Computed values

Measurements on Bi2S3 (Pnma) find a volume of 24.91 Å³/atom (diffraction).
Task: estimate the vdW-DF-C09 result for Bi2S3 (C2/m).
Answer: volume 25.6 Å³/atom

Task: estimate the MACE-MPA-0 (machine-learned potential) result for Li2AlGaO4 (C2221).
Answer: volume 11.3 Å³/atom

Q: What does PBE+D3(BJ) give for BiSbTe₃ (R3m, #160)?
A: The volume is 32.6 Å³/atom.

Task: estimate the DFT (LDA) result for Cs₂Pd₃Se₄ (Fmmm, #69).
Answer: volume 26.7 Å³/atom

Task: estimate the Stillinger-Weber (force field) result for CdHgSTe (R3m, #160).
Answer: volume 29.1 Å³/atom

Q: What does SevenNet-0 (machine-learned potential) give for Si₂GeO₆ (C222, #21)?
A: The volume is 14.9 Å³/atom.

Q: What does AM05 give for TaNb2N3 (R32)?
A: The volume is 10.7 Å³/atom.

Q: What does DFT-PBEsol give for MgHg₃Te₄ (I-42m, #121)?
A: The volume is 34.2 Å³/atom.

Q: What does DFT-PBEsol give for Ta2NbC3 (P-3m1)?
A: The volume is 11.0 Å³/atom.

Task: estimate the rigid-ion Morse (force field) result for TiSnO₄ (P6₃mc, #186).
Answer: volume 26.0 Å³/atom

Task: estimate the DFT-PBE result for PdAuSn8 (C222).
Answer: volume 25.6 Å³/atom

Experiment gives AuZn (Pm-3m) a volume of 15.48 Å³/atom (diffraction).
Q: What does PET-OMAD-S (machine-learned potential) give for B2 AuZn (Pm-3m)?
A: The volume is 15.3 Å³/atom.

Measurements on GaAs (F-43m) find a volume of 22.59 Å³/atom (diffraction).
Task: estimate the PBE+D3(BJ) result for zinc-blende GaAs (F-43m).
Answer: volume 23.1 Å³/atom

Task: estimate the MEAM (force field) result for Fe₃Co (Pmma, #51).
Answer: volume 11.7 Å³/atom

Q: What does DFT-PBE give for Zr₆C₂PN (R3, #146)?
A: The volume is 16.4 Å³/atom.

As measured, YNbO4 (C2/c) has a volume of 12.22 Å³/atom (diffraction).
Task: estimate the DFT-r2SCAN result for yttrium niobate (Imm2, #44).
Answer: volume 21.9 Å³/atom